Lattice constant a: theory against experiment

### ZnMn2Te4 (Fd-3m)
| source | value | notes |
|---|---|---|
| PBE | 11.49 Å | calculated |
| experiment | 11 Å | spinel, sample contains ZnTe and unknown impurity, X-ray diffraction |

### Rb3CrF7 (P4/mbm)
| source | value | notes |
|---|---|---|
| PBE+U | 8.3 Å | calculated |
| experiment | 8.084 Å | K3SiF7 type |

### 3R-LiTiS2 (R-3m)
| source | value | notes |
|---|---|---|
| PBE | 3.462 Å | calculated |
| PBEsol | 3.406 Å | calculated |
| r2SCAN | 3.464 Å | calculated |
| experiment | 3.53 Å | 3-layer polytype, powder |

### Sr5Bi3 (P63/mcm)
| source | value | notes |
|---|---|---|
| r2SCAN | 9.731 Å | calculated |
| PBEsol | 9.641 Å | calculated |
| experiment | 9.63 Å | Mn5Si3 type |

### ε-NbN (P63/mmc)
| source | value | notes |
|---|---|---|
| r2SCAN | 2.991 Å | calculated |
| experiment | 2.958 Å | ε, hexagonal |

### CeCuSn (P63/mmc)
| source | value | notes |
|---|---|---|
| PBEsol | 4.515 Å | calculated |
| experiment | 4.582 Å | 295 K, Guinier X-ray powder diffraction |
| experiment | 4.583 Å | diffraction |

### BaTe3 (P-421m)
| source | value | notes |
|---|---|---|
| PBEsol | 7.882 Å | calculated |
| experiment | 7.915 Å | - |

### Hg3AsS4Cl (P63mc)
| source | value | notes |
|---|---|---|
| BEEF-vdW | 7.643 Å | calculated |
| SCAN | 7.472 Å | calculated |
| PBE | 7.557 Å | calculated |
| r2SCAN-L | 7.553 Å | calculated |
| LDA | 7.387 Å | calculated |
| r2SCANh | 7.492 Å | calculated |
| HSE06 | 7.491 Å | calculated |
| PBEsol | 7.443 Å | calculated |
| experiment | 7.451 Å | hexagonal |